First-principles data

When KMgF3 in Pm-3m (on the lattice of KCdF3) is calculated with TPSS, the calculated energy band gap is 5.62 eV. When C2I4O2Pt2 in C2/c (-0.75% biaxial strain in the (001) plane) is calculated with r²SCANh, the calculated energy band gap is 2.43 eV. When tetragonal HfZrTi2V2Ru2 in P-4m2, #115 is calculated with MS-PBEl, the calculated energy band gap is 0.00 eV. When trigonal HfReSe3Te in P3m1, #156 is calculated with LDA, the calculated energy band gap is 0.00 eV. When MoSeTe in P-3m1 is calculated with HSE06+D3(BJ), the calculated energy band gap is 0.83 eV. When Cu2ZnSnS3Se in Cc (+1% biaxial strain in the (001) plane) is calculated with PBEsol, the calculated energy band gap is 0.00 eV. We ran LDA on CoNi3Si8 in Cmmm and found that its calculated energy band gap is 0.00 eV. When Mg3N2 (anti-bixbyite, Ia-3) is measured, the band gap is 2.8 eV. When hexagonal Mg3N2 in P63/mmc, #194 is calculated with HSE06, the calculated energy band gap is 2.48 eV. We ran LDA on tetragonal WRh2Al3 in P4/mmm, #123 and found that its calculated energy band gap is 0.00 eV. In the lab, HgGa2Se4 (I-4) shows a band gap of 1.95 eV. We ran AM05 on defect chalcopyrite HgGa2Se4 in I-4 and found that its calculated energy band gap is 0.98 eV. When TiNb3S8 in P-3m1 (-1% biaxial strain in the (0001) plane) is calculated with HSE06+D3(BJ), the calculated energy band gap is 0.00 eV. When trigonal WMo2Se4Te2 in P3m1, #156 is calculated with rev-vdW-DF2, the calculated energy band gap is 0.57 eV. When Nb2SnO6 (C2/c) is measured, the band gap is 2.4 eV. When monoclinic Nb2SnO6 in C2/c, #15 is calculated with GW (G0W0 from HSE06), the calculated energy band gap is 3.36 eV. We ran r2SCAN on tetragonal Ti5WRu4 in P4/mmm, #123 (8 GPa) and found that its calculated energy band gap is 0.00 eV. We ran TASK on orthorhombic Fe3Ga in Immm, #71 and found that its calculated energy band gap is 0.00 eV. When orthorhombic HfGeW2Si2 in Amm2, #38 is calculated with HSE06, the calculated energy band gap is 0.00 eV. When orthorhombic CaIrGaSn in Cmc21, #36 (2 GPa) is calculated with PBEsol, the calculated energy band gap is 0.00 eV. When tetragonal Ti3MoRu3Co in P4mm, #99 (+2% (100) biaxial strain) is calculated with HSE06, the calculated energy band gap is 0.00 eV. We ran revTPSS on orthorhombic Ag2SnSSe2 in Cmc21, #36 (remark: doubtful: the gap is so narrow that the bands may be crossed or inverted) and found that its calculated energy band gap is 0.11 eV. We ran HSE06 on tetragonal Sr4In3AuN4 in I4mm, #107 (-1.5% (001) biaxial strain) and found that its calculated energy band gap is 0.00 eV. When orthorhombic In3GaAs2Sb2 in Pmm2, #25 (-1.5% (001) biaxial strain) is calculated with r2SCAN, the calculated energy band gap is 0.00 eV. When InGa3Al4N8 in P3m1 (at 3 GPa) is calculated with r2SCAN, the calculated energy band gap is 1.78 eV. We ran HSE06 on tetragonal Ca4Zr3O10 in I4/mmm, #139 and found that its calculated energy band gap is 4.72 eV. When orthorhombic TiNbW2Al12 in Pmmm, #47 is calculated with HSE03, the calculated energy band gap is 0.00 eV. We ran LDA on Mn2CoPt in Cmmm (on the lattice of Mn2CoNi) and found that its calculated energy band gap is 0.00 eV. In experiments on AlN (P63mc), the band gap is 6.02 eV. We ran HSEsol on wurtzite AlN in P63mc and found that its calculated energy band gap is 5.58 eV. We ran WC on monoclinic TiVN2 in C2/m, #12 (uniaxial strain ∥ [001]: +1.5%) and found that its calculated energy band gap is 0.00 eV. We ran SCAN+rVV10 on tetragonal La2BiAs in P4/mmm, #123 (0.5 GPa) and found that its calculated energy band gap is 0.00 eV. In the lab, PbSe (rocksalt, Fm-3m) at ambient pressure shows a band gap of 0.26 eV (direct). We ran HSE06 on clausthalite (PbSe) (2 GPa) and found that its calculated energy band gap is 0.67 eV. When tetragonal AgIn8 in I4/mmm, #139 (6 GPa) is calculated with OFR2, the calculated energy band gap is 0.00 eV. We ran PBEsol on trigonal HgMg7S6Se2 in P3m1, #156 and found that its calculated energy band gap is 1.35 eV. When monoclinic AgCdAlTe3 in Cm, #8 (+1.6% (001) biaxial strain) is calculated with evGW@r²SCAN, the calculated energy band gap is 1.59 eV.